Compound  Space group  System  Functional  Remark  Result  measured
Ag$_{2}$HgGeS$_{3}$Te  No. 8  -  r²SCAN  -  lattice constant a 8.342 Å; lattice constant b 8.043 Å; lattice constant c 7.193 Å; density 5.924 g/cm³; mean distance to the nearest neighbour 2.404 Å; β of the conventional cell 124.1 °  -
SrS2  Immm  -  B3PW91  -  theoretical band gap 2.10 eV  SrS2 (C2/c): band gap 2.47 eV (nanostructure, diffuse reflectance)
MnNi$_{3}$Ga$_{2}$  No. 164  -  LDA (VWN)  -  net moment 0.64 μB/atom  -
ordered Sn$_{0.5}$Ge$_{0.4}$Si$_{0.1}$  No. 44  pressure: 2 GPa  GGA-PBEsol  -  lowest optical phonon at the zone centre (negative if imaginary) 29.65 cm⁻¹  -
MnRh  No. 221  -  r2SCAN+rVV10  -  net moment 2.06 μB/atom  -
NiCo2SiGe  P-6m2  -  r²SCAN  -  phonon-limited resistivity at 300 K 17.7 μΩ cm  -
MnNi  No. 187  -  r²SCAN  not the ground state; doubtful  density of states within about 0.2 eV of the Fermi level 1.417 states/eV per atom; mean Fermi velocity 2.833 10⁵ m/s  -
NbMoRhAl$_{5}$  No. 25  -  MACE-MPA-0 (machine-learned potential)  without LO-TO splitting  top optical phonon 368 cm-1  -
HfCu$_{3}$S$_{4}$  No. 215  -  HSE  without LO-TO splitting  top optical phonon 392 cm-1  -
SrAuLiSi$_{2}$  No. 119  -  HSE  without LO-TO splitting  top optical phonon 400 cm-1  -
HfNbSn  No. 107  -  PET-OMat-S (machine-learned potential)  without LO-TO splitting  top optical phonon 181 cm-1  -
Sn$_{2}$HfGeAs$_{4}$  No. 8  -  r2SCAN+D3(BJ)  -  mean electron mass 0.58 m_e  -